At the r2SCAN+rVV10 level, smithsonite (ZnCO3) in R-3c, #167 shows a reciprocal of the direction-averaged inverse hole effective mass of 1.732 m₀.

At the CHGNet 0.3.0+D3(BJ) (machine-learned potential) level, cubic CdTe (+2% biaxial strain in the (111) plane, other dimensions held) (remark: without LO-TO splitting) shows a highest optical phonon frequency at Γ of 107 1/cm. Experimentally, unstrained CdTe (F-43m) has a highest zone-centre phonon of 141 cm⁻¹ (Raman scattering).

At the SevenNet-l3i5 (machine-learned potential) level, Cs-I (-3% biaxial strain in the (111) plane) (remark: doubtful: the result may have an error that comes from the set-up or the analysis) shows a cell volume per atom of 104.8 Å3/atom. Measurements on unstrained Cs (Im-3m) find a volume of 111.66 Å³/atom (78 K, diffraction).

At the r2SCAN meta-GGA level, a sheet of AlSb shows a density of states within about 0.2 eV of the Fermi energy of 0.420 states/eV per atom.

At the DFT (PBE) level, monoclinic ZrO2 in P21/c, #14 (-1.5% biaxial strain in the (001) plane) shows a unit-cell edge length a of 5.113 Å, a lattice parameter b of 5.167 Å, a unit-cell edge length c of 5.448 Å, a mass per unit volume of 5.757 g/cc, a mean nearest-neighbor separation of 2.073 Å and a shortest center-to-vertex distance in the Zr coordination polyhedron of 2.034 Å. In the lab, ZrO2 (monoclinic (baddeleyite), P21/c) shows a = 5.145, b = 5.208 Å (on the paper's own axes). In the lab, unstrained ZrO2 (baddeleyite, P21/c) shows a density of 5.69 g/cm³ (pigment, specific gravity).

At the r2SCANh level, cubic SrTiO3 in Pm-3m (+1% biaxial strain in the (001) plane) shows a calculated bandgap of 2.88 eV. Measurements on unstrained SrTiO3 (cubic perovskite, Pm-3m) find a band gap of 3.2 eV.

At the DFT-LDA level, Ba2ZrSnO6 (barium zirconium tin oxide) in P4/mmm, #123 shows a lowest ω_opt(Γ) (< 0 if imaginary) of 89.35 1/cm.

According to r2SCAN meta-GGA, ε-FeSi in P213, #198 (+1.6% uniaxial strain along [111]) has a calculated minimum direct energy gap of 0.327 eV. When unstrained FeSi (cubic FeSi (B20), P213) is measured, the smallest direct gap is 0.07 eV (single crystal, 7 K, spectroscopic ellipsometry).

At the r2SCAN meta-GGA level, TaWSe4 (tantalum tungsten selenide) in P-6m2, #187 shows a density of states within about 0.2 eV of the Fermi energy of 0.423 states/eV per atom.

According to DFT (PBEsol), Hf2ZrGeSi2N8 in C2, #5 (-1% uniaxial strain along [010]) has a d_max from Si to its first coordination shell of 1.775 Å and a mean transverse normal strain of 0.382 %.

According to DFT (PBEsol), an atomically thin sheet of MoSe2 (molybdenum selenide) (+1.2% uniaxial strain in its plane, at right angles to a shortest lattice vector) has a lowest ω_opt(Γ) (< 0 if imaginary) of 166.6 1/cm.

According to DFT (PBE), Sr2FeO3Cl in P4/nmm (spins ferromagnetic) (remark: doubtful) has a density of states within about 0.4 eV of the Fermi energy of 0.218 states/eV per atom and a DOS spin polarization near EF of -58.79 %.